Calculated properties

orthorhombic Na₃HF₂ (#71), uniaxial strain ε = +0.8% along [001] by r²SCAN -> strain energy Es 0.171 meV/atom, uniaxial normal stress (compression negative) 0.546 GPa
cubic Cu₄ZrLi (#216) by HSE (remark: without LO-TO splitting) -> maximum zone-center phonon frequency (no LO-TO splitting) 354 1/cm
orthorhombic Pd₃AuW₂ (#25), uniaxial strain ε = +1.6% along [001] by CHGNet 0.3.0 (machine-learned potential) -> lowest zone-center optical phonon frequency (negative if imaginary) 39.53 1/cm
rhombohedral Ga₂CO (#166) by HSE -> calculated min. direct gap 0.225 eV, Voigt–Reuss–Hill shear modulus 78.37 GPa, aggregate Young's modulus Y (VRH) 206.0 GPa, elastic stiffness constant C11 315.8 GPa, elastic stiffness constant C12 164.6 GPa, elastic stiffness constant C13 81.65 GPa
orthorhombic Ga₂Te₃ (#44) by r²SCAN -> K0 26 GPa
trigonal Pt₅Se₆Te₄ (#156), P = 2 GPa by rVV10 (remark: without LO-TO splitting) -> maximum zone-center phonon frequency (no LO-TO splitting) 193 1/cm
tetragonal Ga₃B₄P₇ (#119) by MACE-MPA-0 (machine-learned potential) -> elastic stiffness constant C44 74.29 GPa, VRH Poisson's ratio 0.274, empirically estimated Vickers hardness 8.253 GPa, longitudinal wave velocity of the polycrystalline aggregate 6.858 km/s, transverse sound velocity vt of the polycrystalline aggregate 3.825 km/s, Debye temperature (elastic) 515.3 K
hexagonal Ru₂Si (#189) by r²SCAN -> cell volume per atom 13 A^3/atom
cubic InYLiCa (#216) by MS2 -> density of states within about 0.2 eV of the Fermi energy 0.610 states/eV per atom, mean Fermi speed 3.835 10⁵ m/s
LaLuSbTe (R3m) by r²SCAN -> ρ(300 K) 22 uOhm cm
CsBe4P3 (P4/mmm) by PET-OMat-S (machine-learned potential) -> K0 51 GPa
Ag2SbOF5 (Imm2) by r²SCAN -> electron effective mass 0.54 m_e
tetragonal AlScLi₂O₄ (#121) by DFT-LDA -> calculated min. direct gap 5.150 eV
hexagonal PdKCsGe₂ (#187) by PET-OMAD-S (machine-learned potential) -> cell volume per atom 41 A^3/atom
ScAsO3 (R3m) by DFT-LDA -> cell volume per atom 14 A^3/atom
tetragonal AlPS₄ (#82), +0.5% biaxial strain parallel to (001) by r²SCAN -> cell volume per atom 23 A^3/atom [experiment: unstrained AlPS4 (P222): volume = 23.99 Å³/atom (diffraction)]
rhombohedral AgAuCl₆ (#148), -1.5% biaxial strain parallel to (0001) by GGA-PBEsol -> cell volume per atom 23 A^3/atom
chalcopyrite BeSiAs₂ (#122) by r²SCAN -> enthalpy of formation -0.3 eV atom⁻¹
tetragonal ZrMo₂CN₂ (#139) by HSE -> density of states within about 0.4 eV of the Fermi energy 0.297 states/eV per atom
rhombohedral ZrSnCl₆ (#148), uniaxial strain ε = +0.8% along [0001] by HSE -> calculated band gap 3.2 eV
tetragonal Mg₃BN₃ (#123) by DFT-LDA (remark: doubtful: the gap is so narrow that the bands may be inverted) -> electron effective mass 0.27 m_e
cubic Cs₆OTe₂ (#225) by MACE-MPA-0 (machine-learned potential) -> enthalpy of formation -1.0 eV atom⁻¹
SrPbSe2 (R-3m) by PET-MAD-S 1.6 (machine-learned potential) -> elastic stiffness constant C44 38.99 GPa, VRH Poisson's ratio 0.245, longitudinal wave velocity of the polycrystalline aggregate 3.701 km/s, transverse sound velocity vt of the polycrystalline aggregate 2.151 km/s, Debye temperature (elastic) 228.0 K
rock-salt CdS by GW (G₀W₀@r2SCAN) -> calculated band gap 1.2 eV [experiment: CdS (P63mc): band gap = 2.42 eV (bulk)]